Simulation summary

With PET-OMat-S+D3(BJ) (machine-learned potential), we obtain for Cu2ScAlO4 [C2/m] (+0.5% uniaxial strain along [010]) a volume of 11.4 Å³/atom.
Calculations on fluorite-type In<sub>2</sub>Pt (P = 2 GPa) with SevenNet-0 (machine-learned potential) yield a volume of 22.3 Å³/atom. In experiments on In2Pt (Fm-3m) at ambient pressure, the volume is 21.48 Å³/atom (diffraction).
With AM05, we obtain for GaP [#166] a volume of 20.7 Å³/atom. In experiments on GaP (F-43m), the volume is 20.24 Å³/atom (diffraction).
Calculations on La<sub>2</sub>Au<sub>2</sub>GeIn [#156] (ε_[1-100] = +3%, uniaxial) with PET-OMat-S (machine-learned potential) yield a volume of 25.5 Å³/atom.
Calculations on Cu3Au-type Ni<sub>3</sub>Pt with MACE-MPA-0 (machine-learned potential) yield a volume of 12.2 Å³/atom.
Calculations on AlGaP<sub>2</sub> [#46] with DFT (PBEsol) yield a volume of 20.3 Å³/atom.
Calculations on AlTi [#129] with WC yield a volume of 16.1 Å³/atom.
With r2SCAN meta-GGA, we obtain for AlGa<sub>2</sub>PAs<sub>2</sub> [#6] a volume of 21.9 Å³/atom.
With DFT (PBE), we obtain for Mg2TeS [P-4m2] a volume of 28.2 Å³/atom.
Calculations on ZnCd<sub>3</sub>S<sub>4</sub> [#8] with DFT (PBE) yield a volume of 24.4 Å³/atom.
Calculations on MoReAg<sub>2</sub>O<sub>6</sub> [#148] with DFT (PBE) yield a volume of 11.9 Å³/atom.
With PET-OMat-S (machine-learned potential), we obtain for ZrN [#194] a volume of 12.2 Å³/atom. As measured, ZrN (Fm-3m) has a volume of 11.99 Å³/atom (diffraction).
Calculations on PTaO<sub>4</sub> [#65] with DFT (PBEsol) yield a volume of 9.5 Å³/atom.
With SevenNet-l3i5 (machine-learned potential), we obtain for BaPbSn2O6 [Amm2] (+2% biaxial strain in the (001) plane) a volume of 14.9 Å³/atom.
With DFT (PBEsol), we obtain for half-Heusler CoZrAs a volume of 16.0 Å³/atom.
With DFT (PBEsol), we obtain for GaIn<sub>3</sub>N<sub>4</sub> [#8] ((100) plane strained biaxially by +1.2%) a volume of 14.6 Å³/atom.